- Co8GaGe7 (R3): r2SCAN meta-GGA calculated density 8.95 g/cm^3, energy relative to the most stable decomposition products 59 meV per atom, cohesive energy 4.29 eV atom⁻¹, DOS at E_F 0.33 per eV per atom
- CaScO4B(210) (Pnma, #62): r2SCAN meta-GGA valence band maximum below the vacuum level 5.95 eV
- IrZnNd2O6 (P21/c, #14): r2SCAN meta-GGA G 54 GPa, E 148 GPa
- AuTi3N (Cmcm, #63): r2SCAN meta-GGA volume per atom 14.1 Å³/atom
- VLiF3 (R3c, #161), temperature: 300: Boltzmann equation in the hybrid HSE06 (remark: without scattering by spins) orientationally averaged κ_ph at T = 300 K from the BTE with HSE06 force constants 3.61 W m⁻¹ K⁻¹, κ_L along the lowest-κ direction at 300 K (HSE06, BTE) 3.47 W m⁻¹ K⁻¹, HSE06 Boltzmann-transport lattice thermal conductivity anisotropy (highest/lowest direction) at 300 K 1.12
- CdMg4Se5 (Cmc21, #36): HSE06 hybrid DFT computed minimum direct band gap 3.15 eV
- GaMg2AgSe4 (Pmn21, #31), temperature: 600, bands: hse06, carriers: electrons, doping: 19: strained cells' levels (r2SCAN, without spin-orbit coupling) electron deformation potential 4.0 eV
- W2TiLa2Na2O12 (R-3, #148), non-spin-polarized: r2SCAN meta-GGA calculated density 6.48 g/cm^3, cohesive energy 6.35 eV atom⁻¹
- ilmenite-type MgGeO3: r2SCAN+rVV10 B_0 192 GPa [experiment: bulk modulus = 195 GPa (ilmenite)]
- GaNiTi (P-62m, #189): r2SCAN meta-GGA (remark: the magnetic order is undecided) maximum local magnetic moment 0.09 μ_B, magnetization 0.04 T, abs(P(E_F)) 32 %, energetic preference for ferromagnetism over the lowest-lying alternative ordering 1 meV per magnetic atom
- LiMnVO4 (Cmcm): Boltzmann equation in r2SCAN+U relative contribution of phonon coherences to the lattice thermal conductivity at 300 K (BTE, r2SCAN+U) 6.80 %, mean phonon Γ/ω at 300 K (r2SCAN+U BTE) 4.21 %
- Rb2BaC2O6 (R-3m, #166): r2SCAN+rVV10 formation energy from the elements -2.16 eV atom⁻¹